| Compound | Space group | System | Functional | Remark | Result | experimental value |
|---|---|---|---|---|---|---|
| Cd1 S4 Sn3 | P4mm, No. 99 | at a pressure of 6 GPa | rev-vdW-DF2 | - | density 6.059 g/cm³; mean distance to the nearest neighbour 2.715 Å; shortest distance from Cd to its first shell of neighbours 2.764 Å; longest distance from Cd to its first shell of neighbours 2.764 Å; change in volume -17.47 % | - |
| B-Nb2O5 | C2/c, No. 15 | uniaxial strain ε = -1.5% along [100] | GGA-PBEsol | - | longest distance from O to its first shell of neighbours 2.217 Å; mean transverse strain 0.467 % | - |
| Ti2N2S | Cmc21 | at 8 GPa | GGA-PBEsol | - | volume 14.1 Å³/atom | - |
| high-temperature clinoenstatite (MgSiO3) | C2/c, No. 15 | - | HSE06@PBE | - | calculated band gap 6.49 eV | MgSiO3 (enstatite, Pbca): band gap = 8.8 eV (300 K, normal-incidence specular reflectance) |
| NaFeTiF6 | P321 | - | PBE+U | - | magnetic moment 0.26 μB/atom | - |
| cuprite Cu2O | - | biaxial ε∥ = +2.4%, (110) plane | GGA-PBEsol | without LO-TO splitting | highest zone-center phonon 657 cm-1 | unstrained Cu2O (cuprite, Pn-3m): highest zone-centre phonon = 605 cm⁻¹ (single crystal, infrared reflectance with Kramers-Kronig transformation) |
| Mo2 O11 Ta1 V1 | R3m, No. 160 | - | PBE+D3(BJ) | - | calculated smallest direct gap 1.304 eV | - |
| ordered W0.5Mo0.5Se2 | P-6m2, No. 187 | - | PBE+D3(BJ) | - | static dielectric constant 14.0 | - |